DFT-PBE run on KErSe2 [R-3m] finished: mean atomic volume = 29.0 A^3/atom
DFT-r2SCAN run on VRe3 [Fm-3m], no spin finished: mean atomic volume = 14.3 A^3/atom
DFT-r2SCAN run on B₂Li₅N₄Na [Cmcm, no. 63] finished: mean atomic volume = 9.9 A^3/atom
r2SCAN+U run on Cs₃NiO₆ [P1, no. 1] finished: mean atomic volume = 22.8 A^3/atom
DFT-r2SCAN run on CdHfO₆RbTa [P2₁/m, no. 11] finished: mean atomic volume = 13.1 A^3/atom
r2SCAN+rVV10 run on Cs₂NiPt₂Se₄ [Fmmm, no. 69] finished: mean atomic volume = 27.9 A^3/atom
DFT-PBE run on Cr₃NaSe₅ [Cm, no. 8] finished: mean atomic volume = 21.1 A^3/atom
r2SCAN+rVV10 run on Ca₂NaS₄Sc [Cmmm, no. 65] finished: mean atomic volume = 21.5 A^3/atom
DFT-r2SCAN run on SbBO4 [I-4] finished: mean atomic volume = 13.2 A^3/atom
DFT-r2SCAN run on Ce₇O₁₂ [R3̄, no. 148] finished: mean atomic volume = 15.6 A^3/atom; vs observed: volume 15.64 Å³/atom (diffraction)
DFT-r2SCAN run on B₂Li₈O₇ [C2/c, no. 15] finished: mean atomic volume = 8.4 A^3/atom
r2SCAN+rVV10 run on SbU [R3̄m, no. 166] finished: mean atomic volume = 31.0 A^3/atom; vs observed: SbU (Fm-3m): volume 29.45 Å³/atom (diffraction)